First-principles data

| compound | space group | system | theory | remark | result | experiment |
|---|---|---|---|---|---|---|
| Li6LaCeBi4 | C2/m, #12 | - | MACE-MPA-0 (machine-learned potential) | - | bulk elastic modulus 39 GPa | - |
| Zr3C2O | C2/m, #12 | N incorporated on the O sublattice (N_O), 1 out of 6 | HSE06 | - | substitution energy E_sub 1.76 eV | - |
| InBi3Te4 | I4/mmm, #139 | neutral Te vacancy defect (Vac_Te) (next to 4 Bi and 2 In), simulation box of 40 atoms | PBEsol | doubtful | D(E) averaged from about 0.4 eV below to about 0.4 eV above E_F 0.437 states/eV per atom | - |
| Al4NP2As | Pmm2, #25 | - | r2SCAN | - | calculated bandgap energy 1.20 eV | - |
| Mn5Al8 | R3m, #160 | vanadium incorporated on the Mn sublattice (next to 8 Al and 4 Mn), 1 out of 10 | PBEsol | - | D(E) averaged from about 0.4 eV below to about 0.4 eV above E_F 0.742 states/eV per atom; spin polarization around the Fermi energy -7.68 %; net spin magnetisation per cell 3.047 Bohr magnetons; largest local spin magnetic moment μ_spin 1.389 Bohr magnetons | - |
| nickel monosilicide | Pmmn, #59 | C incorporated on the Si sublattice (C_Si), 1 out of 16 | r2SCAN+SOC | doubtful: it includes the strain energy of another functional's geometry | substitution energy E_sub 3.56 eV | - |
| TaNbW4Mo10 | P4/mmm, #123 | - | TM | - | average volume per atom 15.9 Å^3/atom | - |
| MgCdZn2Te4 | R3m, #160 | Bi incorporated on the Te sublattice (Bi_Te) (next to 1 Cd and 3 Zn), 1 out of 16 | r2SCAN | doubtful: the moment doesn't fit the electron count, so bands are partly filled on this k-mesh | net spin magnetisation per cell 0.778 Bohr magnetons; largest local spin magnetic moment μ_spin 0.193 Bohr magnetons | - |
| Cs2SCl4Br2 | I4/mmm, #139 | - | HSE06 | - | calculated E_g^dir 2.999 eV; direction-averaged hole mass m_h (harmonic mean) 1.909 m₀ | - |
| Cu4ZnAl3 | Pmma, #51 | neutral Cu vacancy defect (Vac_Cu) (site 1 of 2), simulation box of 32 atoms | r2SCAN | - | D(E) averaged from about 0.4 eV below to about 0.4 eV above E_F 0.200 states/eV per atom | - |
| NbMoS4 | Cm, #8 | free-standing 2D crystal, 1-layer slab | r2SCAN+D3(BJ) | - | WF 6.16 eV | - |
| PtPd6Ag2 | C2/m, #12 | (100) face, 16.6 Å thin film | EAM (force field) | - | E_surf 1.56 J/m2 | - |
| ZnIn3AsTe4 | P1, #1 | Al incorporated on the Zn sublattice (Al_Zn), 1 out of 4 | WC | doubtful: it includes the strain energy of another functional's geometry | substitution energy E_sub 0.20 eV | - |
| Ti5Ru4Al | P4/mmm | (110) surface, 8.7 Å film | HSE06 | - | D(E) averaged from about 0.2 eV below to about 0.2 eV above E_F 0.523 states/eV per atom | - |
| HgZn2Se3 | Cc, #9 | Bi incorporated on the Hg sublattice (Bi_Hg), 1 out of 6 | r2SCAN | doubtful | substitution energy E_sub 1.46 eV | - |
| SrCa3Pd2Ni2As8 | Cm | - | r2SCAN | - | D(E) averaged from about 0.4 eV below to about 0.4 eV above E_F 0.364 states/eV per atom; Sr2PdNiAs4–Ca2PdNiAs4 mixing energy (Amm2 endmembers as reference) 6.414 meV per atom | - |
| FrCs3H4O4 | P1, #1 | - | PET-MAD-S 1.6 (machine-learned potential) | - | average volume per atom 18.8 Å^3/atom | - |
| Y3Fe4Ga4 | I-42m, #121 | - | PBEsol+DMFT | - | highest long-lived on-site d-electron moment in the paramagnetic (PM) phase 0.927 Bohr magnetons; largest unscreened (instantaneous) d-shell local moment 1.997 Bohr magnetons | - |
| Ba2In2O5 | C2/m | (001) surface, 5.9 Å film | HSE06 | - | EA 3.28 eV | - |
| Hf5ZrFe2 | Cm | - | r2SCAN | doubtful: the cells may differ in a second way, such as a distortion that only some of them made, so their differences needn't come from the stated change | D(E) averaged from about 0.4 eV below to about 0.4 eV above E_F 0.996 states/eV per atom; Zr3Fe–Hf3Fe mixing energy (Cmcm endmembers as reference) -2.445 meV per atom | - |
| RbCuMnTe2 | Imm2 | neutral Mn vacancy, 30-atom cell | DD-RSH-CAM | - | calculated largest eigenvalue gap in the neighborhood of the Fermi level 2.013 eV; calculated energy of the lowest unoccupied state relative to the highest occupied state 0.000 eV; net spin magnetisation per cell 3 Bohr magnetons; largest local spin magnetic moment μ_spin 4.558 Bohr magnetons | - |
| RhGeO4 | Cmmm, #65 | (010) face, 12.6 Å thin film | PBEsol | - | E_surf 1.44 J/m2 | - |
| Ta2InSe2S2 | Imm2, #44 | (100) face, 5.1 Å thin film | PBEsol | doubtful | WF 4.47 eV | - |
| BaCu2O2 | I41/amd | - | r2SCAN | - | average volume per atom 16.5 Å^3/atom | volume = 16.48 Å³/atom (diffraction) |
| Sn3P2Se6 | P-3, #147 | - | PET-OMAD-S (machine-learned potential) | - | heat of formation -0.22 eV atom⁻¹ | - |
| Sc4AgIn2Ga | R-3m, #166 | (10-10) face, 5.6 Å thin film | PBEsol | - | WF 3.71 eV | - |
| cubic cesium cadmium chloride | Pm-3m, #221 | neutral Cd vacancy defect (Vac_Cd), 40-atom supercell, referenced to the pure elements | r2SCAN | - | defect formation enthalpy ΔH_f 5.59 eV | - |
| BaNi2Ga2 | Cmcm, #63 | neutral B interstitial (B_i), 30-atom supercell, referenced to the pure elements | r2SCAN | - | defect formation enthalpy ΔH_f 0.28 eV | - |
| Hf5MnRh4 | P4/mmm | (110) surface, 4.5 Å film | HSE06 | - | D(E) averaged from about 0.2 eV below to about 0.2 eV above E_F 0.506 states/eV per atom; spin polarization around the Fermi energy -16.01 %; largest local spin magnetic moment μ_spin 3.600 Bohr magnetons | - |
| BaScP | P4/nmm, #129 | - | PET-MAD-S 1.6 (machine-learned potential) | without LO-TO splitting | highest Γ-point phonon frequency 315 1/cm | - |
| Co2NiCu | P3m1, #156 | (11-20) face, 6.2 Å thin film | PBEsol | - | E_surf 2.66 J/m2 | - |
| CsNaPb2Br6 | R3, #146 | neutral Br-on-Pb antisite (Br_Pb) (site 1 of 2), 40-atom supercell, referenced to the pure elements | r2SCAN | doubtful | defect formation enthalpy ΔH_f 4.08 eV | - |